crystal & space group & case & observed & theory & result \\
\hline
LaGe2Al2 & I4/mmm & - & - & DFT (PBEsol) & phonon-limited resistivity at 300 K 25.9 μΩ cm \\
MoPd4 & R-3m & - & - & DFT (r2SCAN) & lattice constant a 2.764 Å; lattice constant c 33.96 Å; density 11.57 g/cm³; mean distance to the nearest neighbour 2.740 Å; shortest distance from Mo to its first shell of neighbours 2.724 Å; longest distance from Mo to its first shell of neighbours 2.764 Å \\
UNI & P4/nmm & - & - & vdW-DF2 & lowest optical phonon at the zone centre (negative if imaginary) 49.47 cm⁻¹ \\
B$_{2}$CSe & I-42d & - & - & GLLB-SC & electron effective mass 0.34 electron masses \\
HfZr$_{4}$S$_{3}$Se$_{7}$ & P3m1 & +3% [11-20] uniaxial strain, lateral dimensions fixed & - & PBEsol0 & theoretical smallest direct gap 2.086 eV \\
CoPtCu$_{10}$ & C2/m & - & - & EAM (force field) & bulk modulus 125 GPa \\
TiVC & Pmn2$_{1}$ & - & - & DFT (PBEsol) & phonon-limited resistivity at 300 K 30.7 μΩ cm \\
Mg$_{2}$Zn$_{4}$Se$_{4}$STe & P1 & - & - & DFT (r2SCAN) & formation energy -1.01 eV per atom \\
BaZrO$_{3}$ & I4/mcm & +3% (001) biaxial strain & unstrained BaZrO3 (Pm-3m): volume 14.73 Å³/atom (diffraction) & rVV10 & volume 15.9 Å³ per atom \\
Ag$_{2}$FeInO$_{4}$ & C2/m & - & - & N12 & magnetic moment 0.00 μB per atom \\
Sr$_{2}$Al$_{2}$O$_{5}$ & C2/m & - & - & DFT (PBEsol) & bulk modulus 115 GPa \\
Ra$_{4}$S$_{3}$O & C2/m & - & - & r2SCAN+D4 & volume 31.8 Å³ per atom \\